DFT results

Calculations on ordered H2Mg0.5Cd0.5O2 (space group C2/m) with PBE+D3(BJ) yield a static dielectric constant of 8.8.

Calculations on CsCl-type TaW with LDA yield a volume of 16.1 Å³/atom.

With PBEsol, we obtain for Ag10NiPdSn4 (space group Fmm2) a volume of 17.4 Å³/atom.

Calculations on a 2D sheet of hexagonal GaS (1-layer) with PBE+D3(BJ) yield an electron effective mass of 0.53 m_e.

With PBE, we obtain for the (100) surface of ZrGeO4 (space group I-4m2) (3.8 Å film) (remark: doubtful: it includes the strain energy of another functional's geometry) a surface energy of 0.66 J/m2.

Calculations on the (110) surface of MgAgSb (space group F-43m) (6.9 Å film) with PBEsol yield a surface energy of 0.76 J/m2.

With PBEsol, we obtain for the (100) surface of ZrO2 (space group Pca21) (7.9 Å film) (remark: doubtful: a label or description may not fit the structure that was computed) an ionization potential of 7.35 eV.

Calculations on S substituting for Te (3-fold site) in SnGe2SeTe2 (space group P3m1) (1 in 8) with MACE-MPA-0 (machine-learned potential) yield a substitution energy of -0.22 eV.

Calculations on a (010) thin film of GaAl2As3 (≈12-Å-thick layer, film plane {110} in the underlying cubic frame) with PW91 yield a computed band gap of 1.09 eV.

With SevenNet-0 (machine-learned potential), we obtain for YVRu2 (space group P4/mmm) a lowest optical phonon at the zone centre (negative if imaginary) of 94.77 cm⁻¹.

With r2SCAN+D3(BJ), we obtain for WMoS2Te2 (space group Cm) a hole mass (harmonic mean over directions) of 0.888 m_e.

Calculations on an In dopant on a Ge site (InGe) (next to 4 Ge) in Ge3C (space group P3m1) (on 1 of 27 sublattice sites) with PBE yield a density of states within about 0.4 eV of the Fermi level of 0.221 states/eV per atom.

Calculations on a Cu2Al3(10-10) slab (space group P-3m1) (film 14.4 angstroms in thickness) with PBEsol yield a density of states within about 0.2 eV of the Fermi level of 0.322 states/eV per atom.

With r²SCAN, we obtain for a neutral Co-on-Si antisite in Co2ZrSi2 (space group I4/mmm) (25-atom cell, from the pure elements) a formation energy of 2.44 eV.

Calculations on a Cd dopant on an In site (CdIn) in Ti2InC MAX phase (on 1 of 8 sublattice sites) with r²SCAN yield a substitution energy of 0.61 eV.

With LDA, we obtain for the (100) surface of Ga3P2As (space group I-4m2) (3.9 Å film) a mean distance to the nearest neighbour of 2.286 Å, a distance between the film's outermost nuclei of 4.374 Å and a shortest distance between two atoms of 2.256 Å.

With rev-vdW-DF2, we obtain for Ti2CTeSe (space group Cmcm) a volume of 21.2 Å³/atom.

Calculations on a MnP-type ZrTe(001) slab (film 10.5 angstroms in thickness) with LDA yield a computed band gap of 0.00 eV.

Calculations on an ordered Cs0.8Rb0.2F(010) slab (space group C2/m) (film 8.5 angstroms in thickness) with PBE yield a mean distance to the nearest neighbour of 2.801 Å, a distance between the film's outermost nuclei of 6.452 Å and a shortest distance between two atoms of 2.712 Å.

Calculations on Ag3Au3In2 (space group Pmm2) with PW91 (remark: doubtful: it includes the strain energy of another functional's geometry) yield a formation energy of 0.01 eV/atom.

Calculations on Al2ZnO4 spinel with PBE+D3 yield a volume of 9.7 Å³/atom. Experiment gives Al2ZnO4 (Fd-3m) a volume of 9.46 Å³/atom (diffraction).

With PBE, we obtain for ScTaPd2Sn2 (space group R3m) (remark: without LO-TO splitting) a highest zone-center phonon of 219 cm-1.

With WC, we obtain for a Cs4NF(010) slab (space group C2/m) (film 9.0 angstroms in thickness) (remark: doubtful: it includes the strain energy of another functional's geometry) a surface energy of 0.18 J/m2.

Calculations on a (001) thin film of AlN (approximately 10 Å thick, with In on the outermost Al sites) with r2SCAN+rVV10 yield a computed band gap of 0.43 eV.

With PBE+D3(BJ), we obtain for a 2D sheet of LiO4I (space group I4_1/a) (N = 4 layers) (remark: doubtful) a hole mass (harmonic mean over directions) of 3.673 m_e.

With LDA, we obtain for a 2D sheet of ordered W0.5Mo0.5Te2 (space group Pmn2_1) (1-layer) a work function of 4.80 eV.

With PBEsol, we obtain for a neutral Li vacancy (site 2 of 2) in Li3Co2VO6 (space group C2/m) (24-atom cell) a net spin moment of the cell of 3 μB and a largest spin moment on one atom of 1.259 μB.

With PET-MAD-S 1.6 (machine-learned potential), we obtain for a Nb3CN2(010) slab (space group Amm2) (film 9.1 angstroms in thickness) a surface energy of 3.01 J/m2.

With r2SCAN+SOC, we obtain for the (101) surface of RhPt (space group P4/mmm) (15.8 Å film) (remark: doubtful: it includes the strain energy of another functional's geometry) a surface energy of 1.99 J/m2.

Calculations on MoP (space group P-6m2) with r²SCAN yield a volume of 14.4 Å³/atom. In experiments on it, the volume is 14.35 Å³/atom (diffraction).

With r²SCAN, we obtain for a neutral Al vacancy defect (VAl) (4-fold site) in SrAl4 (space group I4/mmm) (supercell of 45 atoms, under aluminum-rich conditions) (remark: doubtful) a formation energy of 1.21 eV.

With B3LYP, we obtain for a Zn dopant on a Li site (ZnLi) in Li2Se (space group Immm) (biaxial ε∥ = +0.5% on (110), 6.25% Zn) (remark: doubtful: the moment doesn't fit the electron count, so bands are partly filled on this k-mesh) a computed widest gap near the Fermi level of 2.521 eV, a computed gap between filled and empty levels of 0.000 eV, a net spin moment of the cell of 0.750 μB and a largest spin moment on one atom of 0.142 μB.